{"compound": "Mg2CdBN3", "space_group": "P63/mmc", "method": "PET-OMAD-S (machine-learned potential)", "formation energy per atom [eV per atom]": -0.58}
{"compound": "Ti3Nb2Ru3", "space_group": "#65", "method": "vdW-DF-cx", "calculated band-gap energy [eV]": 0.00}
{"compound": "ZrGeO4", "space_group": "P4/nbm", "system": "+1% biaxial strain in the (001) plane", "method": "evGW0@r2SCAN", "calculated band-gap energy [eV]": 5.61}
{"compound": "In2B3N3P2", "space_group": "#119", "method": "MS-B86bl", "calculated band-gap energy [eV]": 0.00}
{"compound": "Cs2UO2Cl4", "space_group": "#12", "system": "biaxially strained by +0.75% in the (001) plane", "method": "DFT-PBEsol", "volume [Å³/atom]": 28.9, "experimental value": "unstrained Cs2UO2Cl4 (C2/m): volume 29.24 Å³/atom (diffraction)"}
{"compound": "La2CoGa8", "space_group": "P4/mmm", "system": "+2% uniaxial strain along [100], other dimensions held", "method": "DFT (LDA)", "mean density of states in a window of roughly ±0.4 eV centred on E_F [states/eV per atom]": 0.444}
{"compound": "YSn3", "space_group": "Pm-3m", "system": "on the lattice of USn3", "method": "DFT-r2SCAN", "bulk modulus B_0 [GPa]": 66}
{"compound": "Au5Ni4", "space_group": "#12", "method": "mBEEF", "remark": "doubtful", "spin polarization ratio near the Fermi energy [%]": -58.21}
{"compound": "BaAlInPo4", "space_group": "#89", "method": "DFT-r2SCAN", "crystallographic density D_x [g/cm³]": 6.628, "average nearest-neighbor distance ⟨d_NN⟩ [Å]": 2.913, "unit-cell edge length a [Å]": 8.850, "c lattice constant [Å]": 7.135}
{"compound": "Co4Cu5", "space_group": "#139", "method": "EAM (force field)", "bulk modulus B_0 [GPa]": 134}
{"compound": "ZrSiC2", "space_group": "#156", "system": "biaxially strained by +1.5% in the (0001) plane", "method": "DFT-r2SCAN", "hole conductivity effective mass (directional harmonic mean) [m₀]": 0.433, "ΔE vs. the undeformed cell [meV atom⁻¹]": 5.205, "⟨σ_∥⟩ (tension positive) [GPa]": 4.115}
{"compound": "NbPt5Zn2", "space_group": "I4/mmm", "system": "-3% biaxial strain in the (001) plane", "method": "DFT-r2SCAN", "perpendicular strain ε_⊥ along the (001) normal [%]": 3.800}